Sb2SeTe2 [R3m] was studied in LDA, where its B0 equals 51 GPa. Measurements on Sb2SeTe2 (R-3m) find a bulk modulus of 44 GPa (powder, high-pressure X-ray diffraction).

Within MACE-MPA-0 (machine-learned potential), Sn2Ag [Fm-3m] is found to have a B0 of 51 GPa.